Formula; Symmetry; Case; experiment; Theory; Remark; Result
Hg₂NaAlAs₂; #72; -; -; r²SCAN; -; E_form -0.21 eV/atom
KScTi2O6; Amm2; -; -; PBE; -; electron effective mass 5.14 mₑ
aluminium chloride; #12; ε_[010] = -1%, uniaxial; "AlCl3 (C2/m): a = 5.914, b = 10.234, c = 6.148 Å (diffraction structure refinement, on the paper's own axes); unstrained AlCl3 (C2/m): density 2.44 g/cm³ (given as relative density)"; PBE+D3(BJ); -; "cell parameter a 5.953 angstrom; lattice parameter b 10.17 angstrom; c lattice constant 6.190 angstrom; ρ_calc 2.490 g/cm3; mean NN distance 2.323 angstrom; shortest Cl–neighbor distance in the first coordination shell 2.322 angstrom"
Cd₄SnGeSi₂N₈; #1; using the Zn₄SnGeSi₂N₈ cell parameters; -; PBE+D3; -; calculated lowest direct band-gap energy E_dir 1.933 eV
Ga₃AlN₄; #12; using the Sc₃AlN₄ cell parameters; Al0.25Ga0.75N (alloy): optical gap 4.2 eV (film, nanostructure, 10 K, approximate absorption edge, waveguide layer in GaN quantum dot heterostructure, photoluminescence excitation); PBEsol; -; calculated band gap Eg 0.26 eV
SnGe5Si2; R3m; at 1.5 GPa; -; PBE; -; volume strain εV -2.334 %
PdCo₅; #187; -2.4% isotropic strain within the (112̄0) plane; -; PET-OMat-S (machine-learned potential); -; "total energy per atom referenced to zero strain 13.47 meV atom⁻¹; average of the two in-plane principal stresses (tension taken as positive) -7.572 GPa"
MgZnO₂; #166; ε_[0001] = +1.5%, uniaxial; -; PBE; -; "total energy per atom referenced to zero strain 1.716 meV atom⁻¹; axial stress under uniaxial loading (tensile positive) 3.959 GPa"
Bi₂Sb₂S₃Te₂Se; -; two-dimensional structure; -; AM05; -; electron effective mass 0.16 mₑ
Zr₃TiN₂; #6; -; -; PET-MAD-S 1.6 (machine-learned potential); -; energy per atom referenced to the Amm2 atomic arrangement -0.037 meV atom⁻¹
FeCoNi₂B₄; #25; -; -; PBE; -; net magnetic moment μ 0.17 Bohr magnetons per atom
BAl₂As₂Sb; #44; -; -; vdW-DF-cx; doubtful: it includes the strain energy of another functional's geometry; E_form -0.11 eV/atom
AgSbO₂; #99; -; -; PBE+D3(BJ); -; average volume per atom 14.7 Å³/atom
NbMn; #166; -; -; PBE; -; average volume per atom 14.9 Å³/atom
VWO₅; #107; -; -; PBEsol; -; average volume per atom 16.5 Å³/atom
Y₃Si₂Br; #164; using the Y₃Si₂I cell parameters; -; LDA; -; DOS near EF (about ±0.2 eV) 0.333 states/eV per atom
β-LaSc₃B₄O₁₂; -; -; -; HSEsol; -; calculated lowest direct band-gap energy E_dir 6.534 eV
Na2PdAs2; Cmcm; -; -; PBE; -; "shear modulus (VRH average) 7.45 GPa; E_Hill 20.42 GPa; Poisson's ratio νH in the Hill approximation 0.371; longitudinal sound velocity vl (polycrystalline) 2.907 km/s; transverse sound velocity vt of the polycrystalline aggregate 1.316 km/s; Debye characteristic temperature from elastic data 154.6 K"
Bi; P4/nmm; at 4.5 GPa; -; PBE; -; lowest optical phonon frequency at Γ (imaginary shown as negative) 46.19 cm^-1
B1 zirconium mononitride; -; +1.2% isotropic strain within the (001) plane; -; PET-MAD-S 1.6 (machine-learned potential); without LO-TO splitting; maximum zone-center phonon frequency (no LO-TO splitting) 483 cm^-1
GaAlAs₂; #156; pressurized to 20 GPa; -; HSE06@PBE; -; calculated lowest direct band-gap energy E_dir 2.502 eV
wurtzite InSb; P63mc; at 0.5 GPa; InSb (F-43m) at ambient pressure: volume 33.98 Å³/atom (diffraction); PBEsol; -; average volume per atom 33.9 Å³/atom
aluminum oxide; #148; -4.5% isotropic strain within the (0001) plane; unstrained Al2O3 (α, R-3c): band gap 8.8 eV (direct); mBJ; -; calculated lowest direct band-gap energy E_dir 8.274 eV
manganese(II) telluride; #194; +2% isotropic strain within the (112̄0) plane; -; WC; doubtful; DOS near EF (about ±0.2 eV) 0.307 states/eV per atom
t-zirconium dioxide; -; ε_[110] = +3%, uniaxial; ZrO2 (tetragonal, P42/nmc): smallest direct gap 5.87 eV (film, nanostructure, 5 nm layers in Al2O3 nanolaminate, Al2O3 absorption subtracted, optical transmission and reflection); GW (G0W0@PBE); -; calculated lowest direct band-gap energy E_dir 5.346 eV
MgZnSi₂N₄; #4; -; -; PBEsol; -; calculated lowest direct band-gap energy E_dir 3.996 eV
zinc sulphide; #180; -; ZnS (F-43m): highest zone-centre phonon 276.9 cm⁻¹ (inelastic neutron scattering at room temperature); Stillinger-Weber (force field); "doubtful: it relaxed to a cell whose proportions differ from the given one's by over 8%; without LO-TO splitting"; maximum zone-center phonon frequency (no LO-TO splitting) 486 cm^-1
YLuO₃; #156; -; -; MACE-MPA-0 (machine-learned potential); -; "elastic stiffness coefficient c44 83.50 GPa; Poisson's ratio νH in the Hill approximation 0.357; longitudinal sound velocity vl (polycrystalline) 5.316 km/s; transverse sound velocity vt of the polycrystalline aggregate 2.506 km/s; Debye characteristic temperature from elastic data 354.6 K"
Hf₂ZrVO₈; #65; -2.4% isotropic strain within the (001) plane; -; HSE06; -; calculated band gap Eg 2.78 eV
HoCr₂Fe₁₀; #71; -; -; PBE; -; average volume per atom 12.6 Å³/atom
rutile ruthenium(IV) oxide; -; -; a = 4.491, c = 3.106 Å (tetragonal, 298 K), density 6.97 g/cm³ (rutile); LDA; -; "cell parameter a 4.426 angstrom; c lattice constant 3.074 angstrom; ρ_calc 7.339 g/cm3; mean NN distance 1.918 angstrom"
Hf2ZrCN2; C2/m; C2/m order; -; RPBE; doubtful: it includes the strain energy of another functional's geometry; energy per atom referenced to the Imm2 atomic arrangement -0.212 meV atom⁻¹